Ti2O3 (R-3c), lattice fixed to that of Fe2O3 by PBEsol → theoretical band gap 0.00 eV; vs experiment: unstrained Ti2O3 (α, R-3c): band gap 0.1 eV (approximate value)
Ti2TaNbSi2Ge2 (Pmm2), +2% biaxial strain in the (010) plane by PBEsol → theoretical band gap 0.00 eV
CSi3O8 (Fmm2) by HSE06@PBE → theoretical band gap 7.07 eV
FeRh2Pd (P4mm), lattice fixed to that of FeCo2Pd by PBEsol → theoretical band gap 0.00 eV
HLuO2 (Pmn2_1) by r²SCAN → theoretical band gap 4.97 eV
InScO3 (C2/m), lattice fixed to that of InGaO3 by mBJ → theoretical band gap 5.04 eV
Pb3SnTi2O9 (Cm), ε_[010] = +1%, uniaxial by PBE0 (remark: doubtful: the cell may not be fully relaxed) → theoretical band gap 4.28 eV
BiSbSeTe2 (P1), +4.5% shear strain between [100] and [001] by PBE+D3 → theoretical band gap 0.15 eV
Y2CdSe4 (Fd-3m) by LDA → theoretical band gap 0.38 eV
RbLaHf2O6 (P4/mmm) by HSE06@PBE → theoretical band gap 5.17 eV
HfZrGeSiO8 (I-4), -0.8% equibiaxial strain in (001) by PBE → theoretical band gap 4.12 eV
BiSb3Te6 (Cm), -1.2% biaxial strain in the (100) plane by PBE+D3(BJ) (remark: doubtful: the gap is so narrow that the bands may be crossed or inverted) → theoretical band gap 0.04 eV; vs experiment: unstrained BiSb3Te6 (alloy, R-3m): band gap 0.17 eV (FTIR absorption edge)
rocksalt RbI (Fm-3m) by PBE → theoretical band gap 3.77 eV; vs experiment: band gap 6.0 eV (rocksalt, 80 K, direct, Γ15(3/2)-Γ1 interband threshold, optical absorption)
MgMnAs2 (R3m), lattice fixed to that of MgIrAs2 by LDA → theoretical band gap 0.00 eV
Si6O (P-31c), lattice fixed to that of Ge6O by PBE → theoretical band gap 0.00 eV
ordered ZnS0.6Se0.4 (R3m), uniaxial strain ∥ [1-100]: +2.4%, transverse dimensions constant by PBE+D3 → theoretical band gap 1.83 eV